Simulation summary

According to PBEsol, Laves phase Bi2Rb has a calculated density of 7.718 g/cm^3, a mean nearest-neighbour (NN) spacing of 3.565 Å, a length of lattice vector a of 9.534 Å and an average Rb-site bond length (16 nearest neighbors) of 3.996 Å. Experimentally, it has a = 9.601 Å (C15 Cu2Mg type).

At the PBE+D3(BJ) level, orthorhombic Mo2WTaSe8 [Pmm2] (+3% (010) biaxial strain) shows a length of lattice vector a of 3.418 Å, a cell parameter along the b axis of 12.49 Å, a unit cell dimension c of 5.926 Å, a calculated density of 7.802 g/cm^3, a mean nearest-neighbour (NN) spacing of 2.560 Å and a shortest bond length from Ta to its first coordination sphere of 2.584 Å.

At the r2SCAN level, tetragonal La2SbO2 [I4/mmm] shows a calculated density of 6.229 g/cm^3, a mean nearest-neighbour (NN) spacing of 2.626 Å, a length of lattice vector a of 4.049 Å, a unit cell dimension c of 14.04 Å and an average Sb-site bond length (20 nearest neighbors) of 3.895 Å. Experimentally, La2SbO2 (I4/mmm) has a = 4.067, c = 13.705 Å (anti-ThCr2Si2 type tetragonal, powder).

According to PBEsol, rhombohedral SnBi2ZnO6 [R3] has an elastic Debye temperature θD of 269.1 K.

According to r2SCAN, PbSi5N8 [R-3m] has a theoretical energy band gap of 1.3 eV.

At the rev-vdW-DF2 level, trigonal SnCl3 [P-31m] shows a volume per atom of 27 Å³/atom.

At the r²SCAN+rVV10 level, L12 Ru3Nb (under an applied pressure of 7.5 GPa) shows an average DOS within approximately ±0.2 eV of the Fermi level of 1.007 states/eV per atom and an average electron speed at the Fermi level of 5.353 10⁵ m/s.

At the PBEsol level, rhombohedral ordered AlAs0.5Sb0.5 [R3m] (+0.5% (0001) biaxial strain) shows an E_strain of 0.500 meV per atom and a direction-averaged in-plane stress σip (positive for tension) of 0.640 GPa.

At the LDA level, tausonite (TiSrO3) (remark: doubtful) shows a hole effective mass mh* harmonically averaged over directions of 1.091 m₀.

At the GFN1-xTB (tight binding) level, trigonal SnGe2 [P3m1] shows a volume per atom of 27 Å³/atom.

At the TPSS level, hexagonal AlZr6SiC4 [P-6m2] shows a theoretical energy band gap of 0.0 eV.

At the PBEsol level, tetragonal HfSrSb2S2 [P4mm] shows a heat of formation of -1.0 eV/atom.

According to PBEsol, trigonal NiPdSi [P3m1] (+1.5% uniaxial deformation along [1-100]) has an average lateral strain of -0.841 %.

At the PBE level, AgCuO [Cmme] (+2.4% uniaxial strain along [001]) shows a length of lattice vector a of 6.021 Å, a cell parameter along the b axis of 7.428 Å, a unit cell dimension c of 4.246 Å, a calculated density of 6.555 g/cm^3, a mean nearest-neighbour (NN) spacing of 1.936 Å and a shortest bond length from Cu to its first coordination sphere of 1.829 Å.

At the PBEsol level, cubic Ti2MgSrO6 [Fm-3m] shows an arithmetic mean of the Voigt and Reuss shear moduli of 106.4 GPa, an aggregate Young's modulus Y (VRH) of 269.0 GPa, an elastic tensor component C11 of 356.9 GPa, an elastic tensor component C12 of 106.8 GPa and an elastic tensor component C44 of 95.50 GPa.

At the r2SCAN level, trigonal ordered Sc0.5In0.5N [P3m1] (-3% (0001) biaxial strain) shows an ε(0) of 12.

At the PBE+U level, monoclinic Co3LiCs2F12 [C2/m] shows a heat of formation of -2.6 eV/atom.

According to PBE, monoclinic CrPdO2 [C2/m] (-2.25% biaxial (010) strain at constant perpendicular cell length) has a theoretical energy band gap of 0.0 eV. As measured, unstrained CrPdO2 (delafossite, paramagnetic, R-3m) has a band gap of 0 eV (metallic, no gap).

According to vdW-DF-C09, Cs2FBr [P4/mbm] has a volume per atom of 32 Å³/atom.

At the PBE level, hexagonal SnIn2CdO6 [P-6m2] (using the ZnIn2SnO6 cell parameters) shows an average DOS within approximately ±0.2 eV of the Fermi level of 0.091 states/eV per atom.

At the PBEsol level, SnGeSi6 [P-42m] shows a volume per atom of 22 Å³/atom.

At the PBEsol level, delta′-NbN [P63/mmc] (-0.8% uniaxial deformation along [1-100]) shows a volume per atom of 11 Å³/atom. In the lab, unstrained NbN (P63/mmc) shows a volume of 10.55 Å³/atom (diffraction).

According to PBEsol, L12 Ag3Mg has a K0 of 96 GPa.

At the PET-OMAD-S (machine-learned potential) level, Ba2PbSnO6 [P4/mmm] (-1% uniaxial strain along [110]) shows a volume per atom of 15 Å³/atom.